r2SCAN gives TeSe (Imma) a density of states N(E) averaged over approximately E_F ± 0.4 eV of 0.488 states/eV per atom.
PET-OMat-S (machine-learned potential) gives MnRu3 (R-3m) (remark: not the ground state) a lowest optical-branch frequency at the BZ center (negative for an imaginary mode) of -198.0 cm^-1.
r2SCAN predicts that HfZr2SiO8 (Pm) has a heat of formation of -3.45 eV per atom.
PBEsol predicts that Nb3Ta4C7 (R3m) has a volume per atom of 11.0 Å³/atom.
HSE06@PBE gives Ga6Se7 (P2_1/m) a computed minimum direct band gap of 1.310 eV.
SevenNet-0 (machine-learned potential) predicts that NaIO2F2 (Cmcm) has a volume per atom of 16.3 Å³/atom. When it is measured, the volume is 15.43 Å³/atom (293 K, diffraction).
rVV10 predicts that Tl3AlGa2S3Se3 (Cm) has a volume per atom of 26.9 Å³/atom.
rev-vdW-DF2 gives Mg2Sb2O5 (P-3m1) a crystal density of 5.229 g/cm³, a mean nearest-neighbor separation of 2.188 Å, a lattice parameter a of 3.278 Å, a lattice parameter c of 12.70 Å and an avg. NN distance at the Mg site (6 neighbors) of 2.209 Å.